Simulation summary

Hg4CdSe4Te in Imm2 / PBEsol / compression modulus 49 GPa
HgGa4Sb4S in R3m / r2SCAN / stiffness matrix element C44 26.97 GPa / VRH Poisson's ratio 0.257 / longitudinal sound velocity vl (polycrystalline) 4.012 km s⁻¹ / polycrystalline shear wave velocity 2.293 km s⁻¹ / elastic Debye temperature θD 248.9 K
TiGeO4 in I-4m2 / HISS / volume per atom 10.7 A^3/atom
full-Heusler MnCo2Al, +1.2% (111) biaxial strain / r2SCAN / magnetic moment per atom 1.05 μ_B/atom; vs measured: MnCo2Al (Fm-3m): net moment = 1 μB/atom (at 4.2 K, by magnetometry, on a polycrystal)
Rb2KInI4 in P2/m / optB88-vdW (remark: doubtful) / effective mass of electrons 0.53 m_e
InGaAl4P2As4 in Cm, +2% (100) biaxial strain / r2SCAN+D3(BJ)-ATM / mean clamped-ion dielectric constant 8.950 / polarization-averaged long-wavelength refractive index 2.992
ordered Na2Se0.75S0.25 in Pm-3m / PBEsol / mean clamped-ion dielectric constant 3.868 / Tr(κL)/3 at 300 K 3.267 W/(m·K) / isotopically pure lattice thermal conductivity κ_pure at 300 K, averaged over x, y and z 3.292 W/(m·K) / polarization-averaged long-wavelength refractive index 1.967 / birefringence n∥ − n⊥ relative to the optic axis 0.000
Zn7Sb in P-6m2 / HSE06 (remark: without LO-TO splitting) / top zone-centre optical mode 189 1/cm
CsLi2Cl2I in P21/m / PBEsol / mean clamped-ion dielectric constant 2.771 / polarization-averaged long-wavelength refractive index 1.665
MgH2CdO2Cl2 in P3m1 / PBEsol / static εr 8.1
GeSe2 in R-3m / r2SCAN-L / D(E) averaged from about 0.2 eV below to about 0.2 eV above EF 0.466 states/eV per atom / average electron speed at the Fermi level 3.808 10⁵ m/s
Sr4Te3 in R-3m, -1% uniaxial strain along [11-20] / PET-MAD-S 1.6 (machine-learned potential) / lowest optical-branch frequency at the BZ center (negative for an imaginary mode) 37.21 1/cm